Simulation summary

Q: What does DFT (PBEsol) give for ZrGeO4 (#88)?
A: The bulk modulus B is 224 GPa.
Measurements on it find a bulk modulus of 238 GPa (high-pressure angle-dispersive powder X-ray diffraction).

Task: estimate the DFT (PBEsol) result for HgZnTe2 (P-4m2) (-1.5% biaxial strain in the (001) plane).
Answer: mean atomic volume 30.7 Å3/atom

Task: estimate the DFT (PBEsol) result for Ti2TaNb3 (#156).
Answer: mean atomic volume 17.2 Å3/atom

Task: estimate the PET-MAD-S 1.6 (machine-learned potential) result for CsK3Se2 (#115) (remark: without LO-TO splitting).
Answer: maximum zone-center phonon frequency (no LO-TO splitting) 138 cm⁻¹

Q: What does MS-B86bl give for WRuNi2 (#123)?
A: The mean atomic volume is 12.5 Å3/atom.

Q: What does AM05 give for Mn2FeCoNi8 (#69) (remark: not the ground state)?
A: The computed bandgap is 0.00 eV.

Task: estimate the r2SCAN meta-GGA result for BaPbO3 (#12).
Answer: lowest q = 0 optical phonon frequency ν_opt (minus sign if imaginary) 62.49 cm⁻¹, mean high-frequency relative permittivity 4.710 and polarization-averaged long-wavelength refractive index 2.170

Q: What does HSE06 hybrid DFT give for Fr2CuAgO4 (#38) (+2% uniaxial strain along [100])?
A: The mean atomic volume is 24.8 Å3/atom.